In the lab, Li2CdGeS4 (Pmn21) shows a band gap of 3.15 eV. We ran G0W0 and the Wannier-Mott model, for the lowest exciton, which may be dark or indirect on Li2CdGeS4 (Pmn21) (on the r2SCAN structure) (remark: with the binding by the Wannier–Mott model) and found that its calculated optical gap is 3.94 eV.
Measurements on Cd3As2 (I41/acd) find a = 12.67, c = 25.48 Å (α, body-centered tetragonal, single crystal, X-ray Weissenberg photographs). When cadmium arsenide (#142) is calculated with optB88-vdW, the cell length a is 12.816 Å and the cell length c is 25.871 Å.
Measurements on TiPd3 (Pm-3m) find a volume of 13.94 Å³/atom (diffraction). When D024 TiPd$_{3}$ (#194) is calculated with HSE06+D3, the V/N is 14 A^3/atom.
Experiment gives CuInSe2 (I-42d) a formation enthalpy of -200 kJ/mol, or -0.52 eV/atom. We ran PBE+D3 on chalcopyrite copper indium diselenide and found that its ΔH$_{f}$ is -0.4 eV atom⁻¹.
When delafossite PdCrO$_{2}$ is calculated with hybrid DFT (HSE06), the K$_{0}$ is 193 GPa.
When ErBiW2O9 (Pnma) is calculated with LAK, the ΔH$_{f}$ is -2.6 eV atom⁻¹.
In the lab, Rb3Ti3O(PO4)3(P2O7) (Pca21) shows a band gap of 3.54 eV (orthorhombic, UV-Vis diffuse reflectance). When Rb3Ti3O(PO4)3(P2O7) (Pca21) (on the r2SCAN structure) is calculated with mTASK, the calculated band gap is 3.6 eV.
When Na2Te (Fm-3m) is calculated with BLYP, the calculated minimum direct band gap is 2.03 eV.
In the lab, CsLaP4O12 (P21) shows a volume of 16.23 Å³/atom (293 K, diffraction). When CsLaP$_{4}$O$_{12}$ (#4) is calculated with r2SCANh, the V/N is 16 A^3/atom.
When strontium hexaboride (#221) is calculated with hybrid DFT (HSE06), the V/N is 10 A^3/atom.
When Bi2Hg3S2Cl8 (C2/m) is measured, the volume is 26.40 Å³/atom (293 K, diffraction). We ran hybrid DFT (HSE06) on Bi$_{2}$Hg$_{3}$S$_{2}$Cl$_{8}$ (#12) and found that its V/N is 28 A^3/atom.
In experiments on CoF2 (P42/mnm), the bulk modulus is 102 GPa. When cobalt fluoride (#136) is calculated with DFT (r2SCAN), the K$_{0}$ is 119 GPa.
In experiments on ScCo2 (Fd-3m), the volume is 13.63 Å³/atom (diffraction). We ran rVV10 on cubic Laves phase ScCo$_{2}$ and found that its V/N is 14 A^3/atom.
As measured, Mg2Pb (Fm-3m) has a formation enthalpy of -52.72 kJ/mol (antifluorite, 300 K). We ran HSEsol on Mg2Pb (Fm-3m) and found that its ΔH$_{f}$ is -0.2 eV atom⁻¹.
When marcasite-type iron diselenide is calculated with LAK, the polycrystalline shear modulus G is 34.6 GPa, the orientation-averaged Young's modulus is 86.8 GPa, the isotropic Poisson's ratio is 0.253, the elastic constant C$_{11}$ is 137 GPa, the elastic constant C$_{12}$ is 39.2 GPa and the elastic constant C$_{13}$ is 32.7 GPa.
In the lab, AgInSe2 (I-42d) shows a = 6.102, c = 11.69 Å (chalcopyrite, 298 K). When chalcopyrite silver indium selenide (#122) is calculated with rev-vdW-DF2, the cell length a is 6.156 Å and the cell length c is 11.936 Å.
Experimentally, SnNb2O6 (C2/c) has a volume of 12.87 Å³/atom (diffraction). When foordite (tin niobate) is calculated with rev-vdW-DF2, the V/N is 13 A^3/atom.
As measured, K2Hg(CN)4 (Fd-3m) has a volume of 23.61 Å³/atom (diffraction). We ran DFT (r2SCAN) on potassium tetracyanomercurate (#227) and found that its V/N is 24 A^3/atom.
We ran B3LYP on hexagonal Laves phase YOs$_{2}$ and found that its net magnetic moment μ is 0.2 μ_B/atom.
Experimentally, YTaO4 (P2/c) has a volume of 12.22 Å³/atom (diffraction). We ran BLYP on M'-yttrium tantalate and found that its V/N is 13 A^3/atom.
When NdTe2 (P4/nmm) is calculated with r2SCAN+D3, the ΔH$_{f}$ is -1.5 eV atom⁻¹.
We ran r2SCAN+rVV10 on Cr$_{5}$B$_{3}$ (#140) and found that its net magnetic moment μ is 0.0 μ_B/atom.
When RbTi$_{2}$(PO$_{4}$)$_{3}$ (#167) is calculated with DFT (LDA), the polycrystalline shear modulus G is 59.5 GPa, the orientation-averaged Young's modulus is 155 GPa, the isotropic Poisson's ratio is 0.300, the elastic constant C$_{11}$ is 176 GPa, the elastic constant C$_{12}$ is 75.9 GPa and the elastic constant C$_{13}$ is 114 GPa.
We ran DFT-PBEsol on elpasolite cesium silver bismuth chloride and found that its calculated minimum direct band gap is 2.66 eV.